Computed values

In2B3N5 [I-4m2] (at 2 GPa) was studied in TASK, where its mean electron mass equals 0.25 m_e.
Ca5MgTe5S [#8] (-0.75% (100) biaxial strain) was studied in hybrid DFT (HSE06), where its volume equals 29.7 Å³/atom.
Hg6S5Se [#157] was studied in PBEsol+U, where its calculated band gap equals 0.00 eV.
Cu2SnSeS2 [Cc] was studied in SOGGA, where its volume equals 20.3 Å³/atom.
Within r2SCAN+rVV10, Mo2TiTe6 [#12] is found to have a volume of 26.9 Å³/atom.
MgScAlHfO6 [#146] was studied in hybrid DFT (HSE06), where its calculated band gap equals 6.43 eV.
Within WC, SnO [#29] (under uniaxial strain of +3% in the [100] direction) is found to have a hole mass (harmonic mean over directions) of 0.869 m_e.
Within DFT-PBEsol, YAuO2 [#194] is found to have a calculated smallest direct gap of 2.616 eV.
CoInAl4 [#6] was studied in MACE-MPA-0 (machine-learned potential), where its shear modulus (Hill average) equals 26.98 GPa, its Young's modulus (Hill average) equals 70.51 GPa, its Poisson's ratio (Hill average) equals 0.307, its longitudinal speed of sound in a polycrystal equals 4.637 km/s, its transverse speed of sound in a polycrystal equals 2.448 km/s and its elastic Debye temperature equals 314.9 K.
Within hybrid DFT (HSE06), IrCu5 [#155] (-0.75% (10-10) biaxial strain) is found to have a calculated band gap of 0.00 eV.
Within DFT (r2SCAN), Sc3GeN [#221] is found to have an energy of formation of -1.31 eV/atom.
ZnPbSn2O6 [R3] was studied in DFT (LDA), where its mean electron mass equals 0.49 m_e.
Within DFT (r2SCAN), TaNb5W4Al2 [#107] is found to have a density of 11.79 g/cm³, a mean distance to the nearest neighbour of 2.779 Å, a lattice constant a of 4.669 Å, a lattice constant c of 18.55 Å and a mean distance from the Al site to its 8 nearest neighbours of 2.796 Å.
Within SevenNet-l3i5 (machine-learned potential), Ta6MoW4Fe [#44] (remark: without LO-TO splitting) is found to have a top optical phonon of 190 cm-1.
Within mBEEF, Pd2TeSeO6 [Cm] (+1% uniaxial strain along [010]) is found to have a hole mass (harmonic mean over directions) of 2.393 m_e.
rhombohedral perovskite LaCuO3 was studied in MACE-MPA-0 (machine-learned potential), where its volume equals 11.8 Å³/atom. Experiment gives it a volume of 11.54 Å³/atom (diffraction).
Within DFT-PBEsol, Rb2AgTlF6 [#12] (under uniaxial strain of -1% in the [100] direction) is found to have a volume of 17.9 Å³/atom.
Within DFT (LDA), LaFe2Sn [P63/mmc] is found to have an orbital moment of the most magnetic element of 0.050 μB, a Poisson's ratio (Hill average) of 0.329, a longitudinal speed of sound in a polycrystal of 4.181 km/s, a transverse speed of sound in a polycrystal of 2.113 km/s and an elastic Debye temperature of 260.4 K.
Ag5Au3 [Amm2] was studied in DFT-PBEsol, where its energy of formation equals -0.03 eV/atom.
Within DFT (r2SCAN), Co2In2SnSb [R3m] is found to have a density of 8.423 g/cm³, a mean distance to the nearest neighbour of 2.629 Å, a lattice constant a of 4.327 Å, a lattice constant c of 21.45 Å and a mean distance from the Co site to its 8 nearest neighbours of 2.661 Å.
LaRu4Sb12 [Im-3] (-0.75% uniaxial strain along [001]) was studied in DFT-PBEsol, where its volume equals 23.3 Å³/atom.
Within MS0, HfWTi3C5 [#160] (pressure: 6 GPa) is found to have a density of states within about 0.2 eV of the Fermi level of 0.200 states/eV per atom.
VRuCoCd [#99] was studied in DFT-PBEsol, where its elastic constant C33 equals 215.4 GPa, its elastic constant C44 equals 84.29 GPa, its Poisson's ratio (Hill average) equals 0.324, its longitudinal speed of sound in a polycrystal equals 5.435 km/s, its transverse speed of sound in a polycrystal equals 2.776 km/s and its elastic Debye temperature equals 386.6 K.
PbHgSe2 [#123] was studied in DFT-PBEsol, where its density of states within about 0.2 eV of the Fermi level equals 0.319 states/eV per atom.
NbV2Si [Ama2] (-0.5% biaxial strain in the (100) plane) was studied in hybrid DFT (HSE06), where its calculated band gap equals 0.00 eV.
Within vdW-DF-C09, YRu3AlAs [#187] (remark: doubtful) is found to have a density of states within about 0.2 eV of the Fermi level of 0.891 states/eV per atom.
Within PET-MAD-S 1.6 (machine-learned potential), In2SiSTe2 [#156] is found to have a bulk modulus of 32 GPa.
Li2Ti3NbO8 [#212] was studied in DFT (r2SCAN), where its Poisson's ratio (Hill average) equals 0.306, its longitudinal speed of sound in a polycrystal equals 7.236 km/s, its transverse speed of sound in a polycrystal equals 3.822 km/s and its elastic Debye temperature equals 574.7 K.
IrCo5Ag2 [Amm2] (-1% uniaxial strain along [001]) was studied in hybrid DFT (HSE06), where its net moment equals 1.43 μB/atom.
Pd7Cd [#225] (+2.4% (110) biaxial strain) was studied in HISS, where its volume equals 15.7 Å³/atom.
CsTlZn2Sb2 [#164] was studied in DFT (r2SCAN), where its volume equals 32.9 Å³/atom.
ordered InTe0.5Se0.5 [#156] was studied in MS-B86bl (remark: doubtful: it includes the strain energy of another functional's geometry), where its energy of formation equals -0.39 eV/atom.